Calculated properties

DFT-r2SCAN run on monoclinic KTlCu4Nb2S8 (Pm) finished: E_f = -0.89 eV/atom
DFT-PBEsol run on tetragonal B2NP (I-42d), -1% uniaxial strain along [100] finished: atomic volume = 8.5 Å^3/atom
DFT-r2SCAN run on Ca2CdO3 (P-3m1), on the lattice of Ca2MgO3 (remark: without LO-TO splitting) finished: maximum zone-center phonon frequency (no LO-TO splitting) = 568 cm^-1
DFT-HSE06 run on hexagonal Zr-Ag-Au-Al compound Zr3Ag2AuAl3 (P-62m), on the lattice of Zr3Rh2AuAl3 finished: density of states within about 0.2 eV of the Fermi energy = 0.382 states/eV per atom
optB88-vdW run on orthorhombic Y-Au-Ag compound YAuAg (Cmcm) finished: density of states within about 0.2 eV of the Fermi energy = 0.647 states/eV per atom
DFT-r2SCAN run on tetragonal ordered ZnS0.75Se0.25 (P-4m2), at 4 GPa finished: atomic volume = 19.4 Å^3/atom
DFT-PBEsol run on hafnon (HfSiO4), +1.5% shear strain between [110] and [001] (remark: without LO-TO splitting) finished: maximum zone-center phonon frequency (no LO-TO splitting) = 1017 cm^-1; vs experiment: unstrained HfSiO4 (I41/amd): highest zone-centre phonon 1022 cm⁻¹ (powder, Raman spectroscopy)
AK13 run on rhombohedral gold aluminum sulfide AuAlS2 (R-3m) finished: harmonic average of the effective mass of holes over crystal directions = 0.754 m_e
r²SCAN+SOC run on MgCu4Zn2Ga (P4/mmm) finished: atomic volume = 13.1 Å^3/atom
SOGGA11-X run on triclinic MgIn2SeS2Te (P1) finished: computed electronic band gap = 3.83 eV
HSEsol run on MgHg5ZnTe7 (R3m) finished: computed smallest valence-to-conduction band gap at the same k-point = 0.300 eV
DFT-HSE06 run on orthorhombic Hf-W-Pd compound Hf2WPd (Cmmm) finished: atomic volume = 18.3 Å^3/atom
DFT-r2SCAN run on chalcopyrite CuInS2 (I-42d), -3% biaxial strain in the (001) plane finished: a-axis length = 5.356 Å, unit-cell edge length c = 11.57 Å, density = 4.854 g/cm3, mean nearest-neighbour distance = 2.341 Å, shortest In–X distance (X in the first shell) = 2.477 Å, largest In–ligand distance in the first coordination shell = 2.477 Å; vs experiment: unstrained CuInS2 (chalcopyrite, I-42d): a = 5.528, c = 11.08 Å (298 K); unstrained CuInS2 (roquesite, chalcopyrite type, I-42d): density 4.74 g/cm³ (from X-ray cell)
DFT-PBEsol run on triclinic manganese chromium selenide MnCr2Se4 (P-1), -3% biaxial strain in the (001) plane finished: total magnetic moment per atom = 0.00 μ_B/atom
optB88-vdW run on HfZrSe2Te2 (P-3m1), +0.5% biaxial strain in the (0001) plane finished: atomic volume = 28.8 Å^3/atom
DFT-HSE06 run on orthorhombic Cs2GeP2 (Ibam), -2.4% biaxial strain in the (100) plane finished: computed smallest valence-to-conduction band gap at the same k-point = 2.421 eV, energy difference ΔE with respect to the unstrained lattice = 6.919 meV/atom, average in-plane normal stress (+ tensile, − compressive) = -1.360 GPa
DFT-PBEsol run on rhombohedral In2Al5As4P3 (R3m), -1% biaxial strain in the (0001) plane finished: atomic volume = 22.8 Å^3/atom
DFT-HSE06 run on elpasolite Cs2NaFeCl6, +0.75% shear strain between [001] and [110] finished: maximum local spin moment = 4.197 μ_B, energy difference ΔE with respect to the unstrained lattice = 0.059 meV/atom, τ_shear = 0.089 GPa; vs experiment: unstrained Cs2NaFeCl6 (Fm-3m): ordered moment 3.4 μB (for Fe, 1.5 K, neutron powder diffraction)
DFT-PBEsol run on CaF2-type NiSi2 finished: atomic volume = 13.1 Å^3/atom; vs experiment: volume 13.17 Å³/atom (diffraction)
PBEsol+SOC run on cubic Ni-Al compound Ni3Al (Fm-3m) finished: density of states within about 0.2 eV of the Fermi energy = 0.729 states/eV per atom
DFT-r2SCAN run on tetragonal manganese platinum nickel nitride MnPtNi2N (P4/mmm) finished: density of states within about 0.4 eV of the Fermi energy = 0.699 states/eV per atom, spin polarization near the Fermi level = -25.80 %, maximum local spin moment = 3.332 μ_B
r²SCAN+SOC run on tetragonal Ti-Cu-Al compound TiCu4Al3 (I4/mmm) finished: atomic volume = 13.2 Å^3/atom
PET-OMAD-S+D3(BJ) (machine-learned potential) run on SiCl3 (R-3), at 4 GPa finished: lowest optical phonon frequency at Γ (imaginary shown as negative) = 59.82 cm^-1
PET-OMat-S (machine-learned potential) run on wurtzite BN, +1.5% shear strain between [11-20] and [1-100] (remark: without LO-TO splitting) finished: maximum zone-center phonon frequency (no LO-TO splitting) = 1113 cm^-1; vs experiment: unstrained BN (hexagonal, AA' stacking, P63/mmc): highest zone-centre phonon 1367 cm⁻¹ (infrared spectroscopy)
MS2 run on hexagonal barium aluminum oxide BaAl2O4 (P6322) finished: atomic volume = 14.8 Å^3/atom; vs experiment: volume 14.82 Å³/atom (diffraction)
HSE03 run on FeSi (Pm-3m), at 12 GPa finished: computed electronic band gap = 0.00 eV; vs experiment: FeSi (cubic, P213) at ambient pressure: band gap 0.06 eV (approximate, below 100 K; gap closes at higher temperature)
WC run on CaNiC (P42/mmc) (remark: without LO-TO splitting) finished: maximum zone-center phonon frequency (no LO-TO splitting) = 854 cm^-1
DFT-r2SCAN run on monoclinic strontium aluminum oxide SrAl2O4 (C2), +1.5% biaxial strain in the (010) plane, other dimensions held finished: energy difference ΔE with respect to the unstrained lattice = 3.798 meV/atom, average in-plane normal stress (+ tensile, − compressive) = 2.880 GPa
DFT-r2SCAN run on rock-salt ZrN (Fm-3m), +3% uniaxial strain along [111] finished: density of states within about 0.2 eV of the Fermi energy = 0.326 states/eV per atom, mean Fermi velocity ⟨vF⟩ = 10.01 10⁵ m/s, Drude ħω_p (rms average over x, y and z) = 8.609 eV, free-carrier plasma energy in the ab plane = 8.636 eV, ħω_p,c = 8.555 eV, bulk resistivity × MFP, directional mean = 7.041 10⁻¹⁶ Ω m²; vs experiment: ZrN (Fm-3m): plasma energy 8.07 eV (at room temperature, by spectroscopic ellipsometry, on an epitaxial film), plasma energy 8.08 eV (film, Drude-Lorentz fit to a published dielectric function), plasma energy 7.66 eV (film, 295 K, Drude-Lorentz fit to published optical spectra)
DFT-r2SCAN run on cubic KTaO3, -1.5% biaxial strain in the (110) plane (remark: without LO-TO splitting) finished: maximum zone-center phonon frequency (no LO-TO splitting) = 589 cm^-1; vs experiment: unstrained KTaO3 (Pm-3m): highest zone-centre phonon 543 cm⁻¹ (powder, 300 K, infrared reflectivity)
r²SCAN+rVV10 run on rhombohedral lanthanum iridium telluride La2IrTe (R-3m) finished: computed electronic band gap = 0.00 eV
DFT-PBEsol run on monoclinic calcium niobium oxide CaNb2O6 (C2/m), -0.5% biaxial strain in the (001) plane finished: static dielectric constant ε0 = 15.7; vs experiment: unstrained CaNb2O6 (Pbcn): static permittivity 22.8 (298 K, component 11, at 5-500 kHz)